Calculated properties

Crystal  Space group  Case  expt.  Method  Remark  Average volume per atom [A^3/atom]
ZrCrAs  No. 62  -  -  MACE-MPA-0 (machine-learned potential)  -  16.2
ordered In0.6Ga0.4P0.2Sb0.8  No. 44  -  -  r2SCAN  -  30.6
TaMn2Ga  No. 123  +3.6% biaxial strain parallel to (001)  -  r2SCAN  doubtful  14.5
B8 AlP  -  -2.25% biaxial strain parallel to (11-20)  -  HSE06  -  15.4
Sr2CaGa2P4  No. 1  uniaxially strained by +0.5% along [100]  -  r2SCAN  -  24.1
MnFe3Co  No. 107  -  -  r2SCAN  doubtful: the run may have ended in a false, metastable or unconverged electronic or spin state  11.4
Bi2S3  No. 159  -1.6% biaxial strain parallel to (0001)  unstrained Bi2S3 (Pnma): volume = 24.91 Å³/atom (diffraction)  r2SCAN  -  26.0
Zr2CoGe  P21/m  -1% biaxial strain in the (010) plane  -  PBEsol  -  17.1
ZrV3  No. 129  -  -  MS1  -  15.9
Ga4B3As7  No. 160  -  -  PET-OMAD-S+D3(BJ) (machine-learned potential)  -  18.1
CuInSn  No. 216  uniaxially strained by +2% along [100]  -  PET-MAD-S 1.6 (machine-learned potential)  -  21.5
CaScAl6  P4/mmm  +1.5% biaxial strain in the (001) plane  -  r2SCAN  -  18.7
In2Se5  No. 9  uniaxially strained by -2% along [100]  -  rev-vdW-DF2  -  27.4
Zr2YSe4  No. 10  -  -  MACE-MPA-0 (machine-learned potential)  -  24.9
NbMoRu2Co2  No. 8  -1% biaxial strain parallel to (001)  -  r2SCAN  -  13.2
CuAs2O4  P42/mbc  -0.75% biaxial strain in the (110) plane  unstrained CuAs2O4 (P42/mbc): volume = 14.65 Å³/atom (diffraction)  r2SCAN+D3(BJ)  -  14.3
ZnN  No. 216  -  -  PBEsol  -  11.5
InGa6N7  No. 160  -  -  r2SCAN  -  12.0
Ag2HgSiS2Se2  No. 5  -  -  r2SCAN  -  23.9
Au12Sn3Sb  Fmm2  -  -  SevenNet-l3i5 (machine-learned potential)  -  20.0
NiAuPd3Ag  P-6m2  -  -  PET-OMat-S (machine-learned potential)  -  15.8
VPt3Se6Te2  P3m1  -2% uniaxial strain along [11-20]  -  rev-vdW-DF2  -  21.8
SnSb2O6  No. 15  -  -  SOGGA11  -  13.3
CaYB2S6  No. 148  at 1.5 GPa  -  PBEsol  -  21.5